Co3NiIn12 (Amm2, No. 38) / DFT-r2SCAN / V/N 20.7 Å^3/atom
La3YPo4 (Pm-3m, No. 221) / PET-MAD-S 1.6 (machine-learned potential) / V/N 34.9 Å^3/atom
MgZnS2 (Pmc21, No. 26) / DFT-HSE06 / V/N 21.3 Å^3/atom
SrAu2Zn2 (P4/nmm, No. 129) / DFT-PBEsol / V/N 20.9 Å^3/atom
EuMoO4 (I41/a, No. 88) / DFT-PBEsol / V/N 13.4 Å^3/atom
LaScRhSi2 (I-4m2, No. 119) / MACE-MPA-0 (machine-learned potential) / V/N 19.6 Å^3/atom
Cs4KAu5 (P4/mmm, No. 123) / DFT-r2SCAN / V/N 37.2 Å^3/atom
Ba2InSnAs (P21/m, No. 11) / MACE-MPA-0 (machine-learned potential) / V/N 38.7 Å^3/atom
Cu3VSe2S2 (Cmm2, No. 35) / DFT-r2SCAN / V/N 20.6 Å^3/atom
SrCaSe2S2 (Pnc2, No. 30) / DFT-PBEsol / V/N 23.4 Å^3/atom
TaW5Pt2 (P-4m2, No. 115) / DFT-PBEsol / V/N 15.8 Å^3/atom
TiSi2-type TiGe2 / DFT-r2SCAN / V/N 15.8 Å^3/atom; vs observed: volume 15.97 Å³/atom (diffraction)
MgS2 (R-3m, No. 166) / DFT-r2SCAN / V/N 20.4 Å^3/atom
Mg4CuSe5 (Immm, No. 71) / DFT-r2SCAN / V/N 19.7 Å^3/atom
Ga4Te2SeS (Pm, No. 6) / r2SCAN+D3(BJ) / V/N 26.9 Å^3/atom
Ta5Mo3 (P4/mmm, No. 123) / DFT-r2SCAN / V/N 17.0 Å^3/atom